Within GGA-PBEsol, a sheet of Fe2SSe (-1.5% uniaxial strain along a shortest lattice vector) is found to have a lattice parameter along the a axis of 3.561 Å, a length of lattice vector b of 7.264 Å, an average nearest-neighbour interatomic distance of 2.177 Å, a distance between the outermost atomic planes of 2.803 Å, a maximum first-shell Fe–neighbour separation r_max of 2.570 Å and an in-plane transverse strain of 1.221 %. Within GGA-PBE, trigonal Ge3C [P3m1] (ε_biax = +1.6% in the (0001) plane) is found to have a lattice parameter along the a axis of 3.698 Å, a lattice parameter c of 6.139 Å, a crystallographic density D_x of 5.250 g/cc, an average nearest-neighbour interatomic distance of 2.159 Å, a distance from germanium to the closest atom in its first coordination shell of 2.023 Å and a maximum first-shell Ge–neighbour separation r_max of 2.488 Å. β-lithium sulfate (uniaxially strained by -2% along [010]) was studied in GGA-PBE, where its lattice parameter along the a axis equals 8.596 Å, its length of lattice vector b equals 4.908 Å, its lattice parameter c equals 8.411 Å, its crystallographic density D_x equals 2.163 g/cc, its average nearest-neighbour interatomic distance equals 1.619 Å and its distance from oxygen to the closest atom in its first coordination shell equals 1.489 Å. Experiment gives Li2SO4 (P21/c) a = 8.474 Å (diffraction, on the paper's own axes). Experiment gives unstrained Li2SO4 (monoclinic, P21/c) a density of 2221 kg/m³ (298 K). monoclinic InGa3PAs3 [Pm] (uniaxially strained by -0.75% along [010]) was studied in GGA-PBEsol, where its lattice parameter along the a axis equals 7.017 Å, its length of lattice vector b equals 4.003 Å, its lattice parameter c equals 7.029 Å, its crystallographic density D_x equals 5.176 g/cc, its average nearest-neighbour interatomic distance equals 2.432 Å and its distance from indium to the closest atom in its first coordination shell equals 2.523 Å.